Simulation summary

formula	space group	system	method	remark	result	lab value
Ba₇Bi₈O₂₄	R32, no. 155	-	r2SCAN	-	mass density 7.77 g cm⁻³; decomposition energy ΔEd (compound minus competing phases) 9 meV per atom; cohesive energy 4.45 eV/atom; electronic density of states at the Fermi level N(EF) 0.12 per eV per atom	-
BiCaO₃	R3, no. 146	wavelength: 430, thickness: 400, diameter: 20, bias: 0.8, gap: G0W0, bands: semilocal	AMSET (on r2SCAN's bands)	-	electron mobility (μe) in the PD 35.7 cm2/V·s; hole drift mobility in the photodiode 7.7 cm2/V·s	-
B₃In₂N₃Sb₂Te₆	P3, no. 143	(0001) surface	r2SCAN+rVV10	perhaps lowered by a distortion	surface energy γ 0.1 J/m^2	-
Al₅BO₅	P3, no. 143	(101̄1) surface	r2SCAN	may be polar	surface energy γ 1.6 J/m^2	-
Cu₅K₃Se₅	C222₁, no. 20	wavelength: 633, thickness: 10	r2SCAN+rVV10, from the optical spectrum	-	ωp,intra 2.89 eV	-
1T-S₂Ta	-	(0001) surface	r2SCAN+rVV10	-	work function φ 5.2 eV	S2Ta (P-3m1): work function = 5.2 eV
GeO₅RbSb	Pna2₁, no. 33	-	HSE06	-	computed direct gap Eg^dir 4.31 eV	-
Zr4TiO5	P31m	-	r2SCAN+U	-	atomic volume 12 Å3/atom	-
CdSi₇Sr₄	Fmm2, no. 42	-	r2SCAN	-	superconducting gap variation across the Fermi surface (r2SCAN, SOC-corrected where applicable) 36 %; clean-limit λL (r2SCAN, SOC-corrected where applicable) 71 nm; intrinsic coherence length ξ0 (r²SCAN, SOC-corrected where applicable) 67 nm; electron–phonon coupling constant times mean square phonon energy (r2SCAN, including any spin–orbit correction) 332 meV²; r2SCAN logarithmically averaged phonon energy ħω_log, with the spin-orbit coupling correction if any 14.0 meV	-
Mo₂S₂Se₄Si	P3̄m1, no. 164	-	r2SCAN+rVV10	-	mass density 5.59 g cm⁻³; decomposition energy ΔEd (compound minus competing phases) 32 meV per atom; cohesive energy 4.48 eV/atom	-
AsLiO₅Ti	Cmme, no. 67	-	HSE06+D3	-	computed E_gap 5.4 eV	-
Ba₂CeS₄	Pbam, no. 55	(1 1 1) surface	r2SCAN+rVV10	-	surface energy γ 0.7 J/m^2	-